Computed values

compound & space group & functional & theoretical bandgap energy [eV] & measured \\
\hline
PaBi6Sr8SbO24 & #2 & HSE06 & 1.4 & - \\
TaAuAg2S4 & #31 & HSE06 & 1.7 & - \\
PtBe5Te6 & #115 & HSE06 & 1.2 & - \\
Pb2SrO & #139 & r2SCAN+rVV10 & 0.0 & - \\
KTlRe2O8 & I-4 & HSE06 & 4.4 & - \\
Al3GaZn12Sb8Te10 & #1 & G0W0 with spin-orbit coupling & 1.7 & - \\
trifluorosulfonium tetrafluoroborate ((SF3)(BF4)) & #146 & HSE06 & 7.5 & - \\
Cu4LiB10C10N10I5 & #1 & HSE06 & 0.8 & - \\
Al3GaN4 & #31 & HSE06 & 5.0 & Al0.75Ga0.25N (alloy, wurtzite, P63mc): band gap 5.25 eV (film, 300 K, deep-UV photoluminescence) \\
CsSbO3 & #227 & HSE06 & 1.8 & - \\
LiCoAs & P4/nmm & r2SCAN & 0.0 & - \\
titanium dioxide (TiO2) & #59 & B3LYP & 4.9 & TiO2 (phase not stated): band gap 3.2 eV (pure) \\
Al4Zr3O12 & P4/nbm & HSE06 & 5.2 & - \\
zinc silicon arsenide (ZnSiAs2) & #33 & HSE06 & 1.7 & ZnSiAs2 (I-42d): band gap 1.7 eV \\
B2P2O7F2 & #147 & HSE06 & 8.5 & - \\
CuRbGeS3 & #103 & HSE06 & 2.9 & - \\